Simulation summary

Calculations on B$_3$AlNAs$_3$ in No. 156 with GFN1-xTB (tight binding) (remark: without LO-TO splitting) yield a maximum zone-center phonon frequency (no LO-TO splitting) of 833 cm⁻¹.
With GGA-PBEsol, we obtain for D019 WCo3 in P63/mmc (spins alternating (0001) planes) a total magnetic moment per atom of 0.00 Bohr magnetons per atom.
With PET-OMat-S (machine-learned potential), we obtain for Sr$_2$FeTaO$_6$ in No. 123 (ε$_{biax}$ = +3% in the (001) plane) a volume of 13.6 A^3/atom. Experimentally, unstrained Sr2FeTaO6 (P21/c) has a volume of 12.57 Å³/atom (diffraction).
With GGA-PBEsol, we obtain for AgAlSiO$_4$ in No. 82 an effective mass of electrons of 0.56 m₀.